Simulation summary

CsAcTeSe in R3m, no. 160 ([11$\bar{2}$0] axis strained uniaxially by +1%) was studied in rev-vdW-DF2, where its E$_{strained}$ − E$_{unstrained}$ equals 0.456 meV/atom and its stress along the uniaxial loading direction (positive for tension) equals 0.354 GPa.

InCu$_{2}$Ga$_{3}$O$_{6}$ in C2/m, no. 12 was studied in LDA, where its atomic volume equals 11.4 Å³ per atom.

Within HSE06, Rb2GeSeTe in P21/m is found to have a calculated energy gap of 1.32 eV.

Within vdW-DF3-opt2, Cu2Ga2Se3Te in C2 (remark: doubtful: it includes the strain energy of another functional's geometry) is found to have a formation energy of -0.37 eV/atom.

Within r²SCAN+D3(BJ), Sc$_{5}$Nb$_{2}$O$_{12}$ in C2/m, no. 12 (biaxial ε$_{∥}$ = -0.5%, (100) plane) is found to have a density of electronic states g(E) within roughly 0.4 eV on either side of the Fermi level of 0.059 states/eV per atom, an E$_{strained}$ − E$_{unstrained}$ of 0.508 meV/atom and a half-trace of the in-plane stress tensor (compression negative) of -1.437 GPa.

Within GGA-PBEsol, Nb$_{4}$CN$_{3}$ in P2/m, no. 10 is found to have a lowest zone-centre optic mode frequency (negative when imaginary) of 170.6 cm-1, an electron-phonon mass enhancement parameter λ of 0.335 and an electron mean free path at room temperature of 8.421 nm.

AgAu2TeSe3Cl in Cm was studied in HSE06, where its formation energy equals -0.10 eV/atom.

Mg$_{2}$CdHgS$_{3}$Se in Pm, no. 6 was studied in r²SCAN (remark: without LO-TO splitting), where its highest optical phonon frequency at Γ equals 344 cm-1.

Cu$_{2}$Hg$_{2}$In$_{2}$TeS$_{5}$ in P1, no. 1 was studied in r²SCAN, where its lowest zone-centre optic mode frequency (negative when imaginary) equals 30.17 cm-1.

Hg$_{2}$Mg$_{4}$S$_{3}$Se$_{3}$ in P3m1, no. 156 was studied in r²SCAN, where its formation energy equals -1.10 eV/atom.

Within GGA-PBEsol, TaNb$_{2}$V$_{2}$N$_{5}$ in P3m1, no. 156 is found to have a lowest zone-centre optic mode frequency (negative when imaginary) of 107.5 cm-1.

Tl$_{2}$ZrBr$_{5}$I in I4mm, no. 107 (at the lattice parameters of Cs$_{2}$ZrBr$_{5}$I) was studied in HSE06, where its calculated energy gap equals 3.15 eV.

AuGaS2 in Cc was studied in GGA-PBEsol, where its electron effective mass m* equals 0.25 m_e.

Within revTPSS, TaReS3Se in P3m1 (remark: doubtful: it includes the strain energy of another functional's geometry) is found to have a formation energy of -0.59 eV/atom.

Cs$_{5}$CuSbAs in R3m, no. 160 was studied in r²SCAN+D3(BJ)-ATM, where its atomic volume equals 41.0 Å³ per atom.

TiAgAl$_{2}$ in P4mm, no. 99 was studied in GGA-PBEsol, where its atomic volume equals 16.1 Å³ per atom.

Within DD-r²SCANH, SiBr$_{2}$Cl in C2/m, no. 12 (1.5 GPa) is found to have a calculated smallest direct gap of 7.021 eV.

paraguanajuatite (dibismuth triselenide) ([0001] axis strained uniaxially by -4.5%) was studied in PET-OMAD-S+D3(BJ) (machine-learned potential), where its E$_{strained}$ − E$_{unstrained}$ equals 6.014 meV/atom and its stress along the uniaxial loading direction (positive for tension) equals -1.494 GPa.

NbAg$_{5}$ in P4/mmm, no. 123 was studied in vdW-DF3-opt1, where its atomic volume equals 16.8 Å³ per atom.

Within GGA-PBEsol, RbCdP in P4/nmm is found to have an atomic volume of 26.7 Å³ per atom.

FeCoNiPt in Pmmm was studied in r²SCAN, where its atomic volume equals 12.3 Å³ per atom.

Within LDA, SrHfF$_{6}$ in R$\bar{3}$m, no. 166 is found to have an electron effective mass m* of 0.73 m_e.

Within HSE06, La$_{4}$CS$_{2}$ in Cmmm, no. 65 is found to have a formation energy of -1.43 eV/atom.

Within r²SCAN, Ag$_{2}$CdSnBr$_{6}$ in R3, no. 146 is found to have an elastic-constant Debye temperature T$_{D}$ of 129.9 K.

AgCuHgSnS$_{4}$ in I$\bar{4}$, no. 82 (biaxial ε$_{∥}$ = +1.5%, (100) plane) was studied in MACE-MPA-0 (machine-learned potential) (remark: without LO-TO splitting), where its highest optical phonon frequency at Γ equals 301 cm-1.

SrCaCu$_{2}$As$_{2}$ in P$\bar{3}$m1, no. 164 was studied in GGA-PBEsol, where its atomic volume equals 20.4 Å³ per atom.

Mn5SbTe2 in I4/mmm was studied in SOGGA (remark: doubtful: it includes the strain energy of another functional's geometry), where its formation energy equals 0.02 eV/atom.

Within GW (G0W0 from r²SCAN), ditantalum pentoxide (Ta$_{2}$O$_{5}$) in Pmmn, no. 59 is found to have a calculated smallest direct gap of 4.560 eV. In experiments on Ta2O5 (Amm2), the band gap is 4.0 eV (powder, diffuse reflectance).

Ca$_{2}$NiPtGa in Imm2, no. 44 (3 GPa) was studied in r²SCAN, where its density of electronic states g(E) within roughly 0.2 eV on either side of the Fermi level equals 0.464 states/eV per atom.

Within HSE06, FeMo$_{2}$Mn in F$\bar{4}$3m, no. 216 is found to have a density of electronic states g(E) within roughly 0.2 eV on either side of the Fermi level of 0.702 states/eV per atom, an electron spin polarization in an energy window around E$_{F}$ of -57.42 % and a maximum spin magnetic moment on a single atom of 4.019 Bohr magnetons.

Within GAM, Al$_{2}$PN in P4/mmm, no. 123 is found to have an atomic volume of 12.2 Å³ per atom.

Within r²SCAN+D4, Cs2AlCl5 in I4mm, #107 is found to have a calculated smallest direct gap of 4.932 eV.